Computed values

Crystal & Space group & System & Functional & Remark & Result & expt. \\
\hline
C2Mn2Nb & P-3 & - & r2SCAN+rVV10 & - & formation energy 0.01 eV per atom & - \\
Y8MnFe4Sc3O24 & Cc & - & r2SCAN & - & density 5.40 g/cm³; energy above competing phases 22 meV/atom; cohesive energy 6.59 eV/atom & - \\
Ge3MoO6 & R-3 & - & r2SCAN+U & - & largest atomic moment 1.70 μB; magnetisation 0.00 T; lead of parallel spins over the best other order -7 meV per magnetic atom & - \\
LiCoBr2F & P21/m & - & r2SCAN+U & - & volume 19.3 Å³ per atom & - \\
Bi2O5Ru & C2/c & - & r2SCAN+rVV10 & - & computed least direct gap 0.49 eV & - \\
InSbTe3 & P21/m & - & r2SCAN+rVV10 & - & net magnetic moment 0.00 μB per atom & - \\
H2Mo4N & Pbam & (010) facet & r2SCAN & - & work function 4.17 eV & - \\
scheelite yttrium phosphate & - & - & r2SCAN & - & volume 10.8 Å³ per atom & YPO4 (I41/amd): volume = 11.94 Å³/atom (diffraction) \\
Mg2N8Si5 & Cc & - & derived from r2SCAN and from diffusion Monte Carlo on cohesion (with LDA's fixed nodes) & - & cohesive energy per volume by diffusion Monte Carlo 0.501 eV/Å³ & - \\
F7Ni2Y & P21 & - & r2SCAN+U & - & formation energy -3.17 eV per atom & - \\
CoGaNbO6 & P312 & - & r2SCAN+U & - & volume 9.9 Å³ per atom & - \\
Cr3FeTe6Ti & R3 & - & r2SCAN with spin-orbit coupling in second variation & - & orbital moment of the most magnetic atom in r2SCAN 0.018 μB & - \\
NbV2Se2 & P-3 & - & r2SCAN+rVV10 & - & net magnetic moment 0.00 μB per atom & - \\
Cr2Ge4Sc2V & Pnma & j: 0.63, double counting: fixed, bands: pbesol, kelvin: 600 & PBEsol+DMFT at 600 K with J = 0.63 eV and a fixed double counting & - & magnetic ions' share of the states at the poorer edge of the gap by DMFT, taken as 0 if there is no gap or a wide band sets it 0.00 % & - \\
S5Si2 & I41/acd & - & r2SCAN+rVV10 & - & net magnetic moment 0.00 μB per atom & - \\
Cu3Cd2O5 & Cmmm & - & r2SCAN+U & - & largest atomic moment 0.59 μB; magnetisation 0.00 T; lead of parallel spins over the best other order -164.2 meV per magnetic atom & - \\
Cs2H9Mn & P63/mmc & - & HSE06 & - & computed least direct gap 4.75 eV & - \\
As6Hf3Mo & P21/m & - & r2SCAN+rVV10 & - & density 9.85 g/cm³; energy above competing phases 113 meV/atom; cohesive energy 5.16 eV/atom; states at Fermi level 0.20 per eV per atom & - \\
Co4Mn3Pt & Amm2 & - & r2SCAN & - & volume 12.6 Å³ per atom & - \\
As2S3Si3 & Fm-3m & - & r2SCAN+rVV10 & - & net magnetic moment 0.00 μB per atom & - \\
CTeO5 & C2/c & - & r2SCAN+rVV10 & - & formation energy -0.98 eV per atom & - \\
GaO2Sn & C2/m & - & r2SCAN+rVV10 & - & volume 14.9 Å³ per atom & - \\
In5Mo6O19 & P321 & - & r2SCAN & - & formation energy -1.96 eV per atom & - \\
perovskite sodium antimonate & Pnma & (010) facet & r2SCAN & may be polar & surface energy 1.58 J/m² & - \\
Cs2TlGeTe4 & C2 & - & HSE06 & - & computed least direct gap 0.95 eV & - \\
SiAs2Se5 & P21/c & - & r2SCAN+rVV10 & - & density 4.42 g/cm³; energy above competing phases 9 meV/atom; cohesive energy 3.32 eV/atom & - \\
MgVSiO4 & Imma & (100) surface & r2SCAN+U & - & ionization potential 3.48 eV & - \\
Ni2PSb & P-3m1 & - & r2SCAN+rVV10 & - & formation energy -0.31 eV per atom & - \\
BaCu2S2 & I4/mmm & - & r2SCAN+rVV10 & - & computed least direct gap 0.68 eV & BaCu2S2 (α, Pnma): band gap = 2.3 eV \\
FeWO3F3 & R3 & - & r2SCAN & - & bulk modulus 28 GPa & - \\
Ni2Sb2Se5 & Cmc21 & - & r2SCAN+rVV10 & - & density 6.47 g/cm³; energy above competing phases 65 meV/atom; cohesive energy 3.48 eV/atom & - \\
Ru7Ta & P-6m2 & - & r2SCAN & - & density 13.16 g/cm³; energy above competing phases 39 meV/atom; cohesive energy 6.60 eV/atom; states at Fermi level 1.02 per eV per atom & - \\